DFT results

## LiYbW2O8 (space group P2/c)
r2SCAN+rVV10 results
m_spin(Yb): 0.94 μ_B

## NaYbS2 (space group R-3m)
MS2 results
m_spin(Yb): 0.78 μ_B

## orthoferrite YbFeO3 (space group Pnma)
r2SCAN+rVV10 results
m_spin(Yb): 0.90 μ_B
m_spin(Fe): 3.75 μ_B

## pyrochlore Yb2Ti2O7
HSEsol results
m_spin(Yb): 0.97 μ_B
experimental value: ordered moment = 0.87 μB (for Yb, neutron powder diffraction)